Simulation summary

r2SCAN+rVV10 predicts that the (001) facet of Cu3Ni (#59) (17.2 Å film) has a calculated E_gap of 0.00 eV. Experiment gives bulk Cu0.75Ni0.25 (alloy, Fm-3m) a band gap of 0 eV (metallic, no gap).
GGA-PBEsol gives Au (Fm-3m) a calculated E_gap of 0.00 eV. Measurements on it find a band gap of 0 eV (a metal, no gap).
BLYP gives the (110) facet of PbSrSe2 (#123) (9.2 Å film) a calculated E_gap of 1.08 eV.
HSE gives the (110) facet of MoW5 (#12) (6.0 Å film) a calculated E_gap of 0.00 eV.
PBEsol0 predicts that SnMg4Se5 (#44) has a calculated E_gap of 2.37 eV.
PBEsol+D3(BJ) gives the (110) facet of AuBaO2 (#12) (14.7 Å film) a calculated E_gap of 0.00 eV.
r²SCAN predicts that VTi3C3N (#8) has a calculated E_gap of 0.00 eV.
SG4 predicts that In4Au5Ni (#12) has a calculated E_gap of 0.00 eV.
r2SCAN+rVV10 gives the (110) facet of La5NS4 (#139) (8.6 Å film) a calculated E_gap of 0.00 eV.
HSE gives a film, in (110) orientation, of InP (about 10 Å thick) a calculated E_gap of 1.67 eV.
HSE predicts that AuNi2Ta (#69) has a calculated E_gap of 0.00 eV.
r²SCAN predicts that SnLaMg2Ge (#107) has a calculated E_gap of 0.00 eV.
HSE gives the (110) facet of ZnPd2Sc3 (#123) (7.0 Å film) a calculated E_gap of 0.00 eV.
PBE0@PBE gives vacancy-ordered double perovskite Cs2TeCl6 (#225) a calculated E_gap of 4.14 eV. In experiments on Cs2TeCl6 (Fm-3m), the optical gap is 3.15 eV (powder, 300 K, UV-vis absorption).
HSEsol gives D019 WIr3 (P63/mmc) a calculated E_gap of 0.00 eV.
HSE06+D3(BJ) predicts that a 2D sheet of Nb3Te2 (#139) (2 layers) has a calculated E_gap of 0.00 eV.
HSEsol predicts that Pd2AsTe (#187) has a calculated E_gap of 0.00 eV.
DFT-LDA gives the (100) facet of AlIn3ScN5 (#44) (5.1 Å film) (remark: doubtful: the cell's symmetry or starting geometry may have kept it from a lower structure) a calculated E_gap of 0.00 eV.
HSE predicts that the (11-20) facet of GaIn2NSb2 (#156) (6.2 Å film) has a calculated E_gap of 0.63 eV.
HSE predicts that MnAsSe (#14) has a calculated E_gap of 0.00 eV.
HSEsol+SOC predicts that BiSO3F (#11) has a calculated E_gap of 3.25 eV.
HSE predicts that PdSiSe3 (#12) has a calculated E_gap of 1.85 eV.
HSE gives Y4N2Te3 (#12) a calculated E_gap of 1.60 eV.
DFT-LDA predicts that the (100) facet of SnCu2Te3 (#44) (6.5 Å film) has a calculated E_gap of 0.00 eV.
HSE gives the (100) facet of Al3TiN4 (#139) (10.3 Å film) a calculated E_gap of 0.00 eV.
HSE predicts that the (100) facet of Au2RhSc (#119) (6.1 Å film) has a calculated E_gap of 0.00 eV.
HSE gives the (110) facet of Ga2Mg (#139) (8.6 Å film) a calculated E_gap of 0.00 eV.
HSE gives TaPd5Ag2 (Fmmm) a calculated E_gap of 0.00 eV.
HSE predicts that the (10-10) facet of InNiLa (#189) (12.8 Å film) has a calculated E_gap of 0.00 eV.
HSE03 gives the (001) facet of Pd2Co (#12) (17.8 Å film) a calculated E_gap of 0.00 eV.
HSE predicts that Ca4In3 (R-3) has a calculated E_gap of 0.00 eV.
rev-vdW-DF2 predicts that SbAs (#44) has a calculated E_gap of 0.00 eV. Experiment gives SbAs (R3m) a band gap of 0 eV (metallic, no gap).